| Formula | Space group | System | Method | Result | measured |
|---|---|---|---|---|---|
| thortveitite-type V2Zn2O7 | - | under uniaxial strain of -3.6% in the [100] direction, other dimensions fixed | DFT (PBEsol) | conduction-band effective mass 1.39 m0 | - |
| tetragonal PtSmSi3 | I4mm | -1% biaxial strain parallel to (001) | DFT (PBE) | lattice strain perpendicular to the (001) planes 0.911 % | - |
| rhombohedral ordered Sc0.5Al0.5N | R-3m | - | DFT (PBE) | incompressibility 218 GPa | - |
| anti-K2NiF4-type Ca4Sb2O | - | - | DFT (PBE) | atomic volume 25.9 Å3/atom | volume 25.53 Å³/atom (diffraction) |
| In2Ga2SSe3 | P3m1 | +1% biaxial strain in the (0001) plane | r2SCAN+D3(BJ) | harmonic mean of the directional hole effective masses 0.341 m0; strain-induced change in total energy 1.690 meV/atom; average of the two in-plane principal stresses (tension taken as positive) 1.040 GPa | - |
| tetragonal SnCuTlN2 | P-4m2 | - | DFT (PBEsol) | calculated density 7.803 g cm⁻³; mean nearest-neighbor separation 2.283 Å; lattice parameter a 3.809 Å; unit cell dimension c 6.083 Å; avg. NN distance at the Sn site (4 neighbors) 2.160 Å | - |
| PbFI | P4/nmm | - | DFT (PBEsol) | atomic volume 26.4 Å3/atom | volume 26.33 Å³/atom (293 K, diffraction) |
| tetragonal Ti2NaCSb | P4/mmm | - | MACE-MPA-0 (machine-learned potential) | incompressibility 85 GPa | - |
| molysite (FeCl3) | - | - | rVV10 | atomic volume 22.9 Å3/atom | volume 23.04 Å³/atom (diffraction) |
| trigonal Al5BN6 | P3m1 | at p = 2.5 GPa | DFT (r2SCAN) | lattice parameter a 3.021 Å; unit cell dimension c 14.56 Å; calculated density 3.314 g cm⁻³; mean nearest-neighbor separation 1.795 Å; minimum first-shell coordination distance d_min of N 1.510 Å; first-shell N bond distance (max.) 1.896 Å | - |
| orthorhombic NiTa2S5 | Cmcm | (010) plane strained biaxially by +1%, remaining dimensions unchanged | PBE+D3(BJ) | mean nearest-neighbor separation 2.343 Å; minimum first-shell coordination distance d_min of S 2.214 Å; first-shell S bond distance (max.) 2.546 Å | - |
| orthorhombic ordered Sn0.5Si0.5O2 | C222_1 | - | PBE+D3(BJ) | computed E_gap 3.10 eV | - |
| monoclinic ordered Sn0.1Si0.4Ge0.5 | Cm | - | LAK | conduction-band effective mass 0.26 m0 | - |
| rhombohedral NiIrSi4 | R-3m | at p = 2 GPa | DFT (PBE) | D(E) averaged from about 0.2 eV below to about 0.2 eV above EF 0.231 states/eV per atom | - |
| Bi5SbTe9 | - | sheet, -0.5% biaxial strain in its plane | DFT (LDA) | electron affinity (EA) 4.59 eV | - |
| Mn4FeNiB4 | C2/m | - | revPBE | D(E) averaged from about 0.2 eV below to about 0.2 eV above EF 0.654 states/eV per atom; electron spin polarization in an energy window around EF -0.93 %; maximum local spin moment 2.223 Bohr magnetons | - |